Simulation summary

According to r²SCAN, C2 Ga1 V5 (space group Immm) has a cell volume per atom of 11.3 Å³/atom.

At the r2SCAN+rVV10 level, ScNb2O6 (space group P42/mnm) shows a cell volume per atom of 11.8 Å³/atom.

At the r²SCAN level, Ca1 N5 Zr4 (space group I4/m) shows a cell volume per atom of 12.3 Å³/atom.

According to r2SCAN+rVV10, Al2 As1 Bi1 (space group P4̄m2) has a cell volume per atom of 26.9 Å³/atom.

According to HSE, ordered Mg₀.₂₅Zn₀.₇₅O (space group Cm) has a cell volume per atom of 11.9 Å³/atom.

Experimentally, As2 Be1 K4 (R-3m) has a volume of 34.33 Å³/atom (diffraction). At the HSE06+D3 level, As2 Be1 K4 (space group R3̄m) shows a cell volume per atom of 31.9 Å³/atom.

At the r²SCAN level, Sc6SbSe3 (space group P21/m) shows a cell volume per atom of 22.4 Å³/atom.

According to r²SCAN, Ti2Pt (space group I4/mmm) has a cell volume per atom of 15.9 Å³/atom.

At the r2SCAN+U level, O8 Ti1 V3 (space group P1) shows a cell volume per atom of 11.6 Å³/atom.

According to r²SCAN, C1 Ho1 Ru3 (space group Pm3̄m) has a cell volume per atom of 14.0 Å³/atom.

According to r²SCAN, O6 Sc1 Y3 (space group Ia3̄) has a cell volume per atom of 14.1 Å³/atom.

According to DFT-LDA, Ir1 Ni1 Si1 (space group Pnma) has a cell volume per atom of 11.8 Å³/atom.

Experimentally, Ag1 Ba1 (Pnma) has a volume of 35.86 Å³/atom (diffraction). At the r2SCAN+rVV10 level, Ag1 Ba1 (space group Pnma) shows a cell volume per atom of 35.1 Å³/atom.

According to r²SCAN, Al2 Hf1 Zn1 (space group P4/mmm) has a cell volume per atom of 16.3 Å³/atom.

At the HSE level, MgV4O10 (space group P-1) shows a cell volume per atom of 12.2 Å³/atom.

According to r²SCAN, Ni1 Zn4 (space group P2₁3) has a cell volume per atom of 13.0 Å³/atom.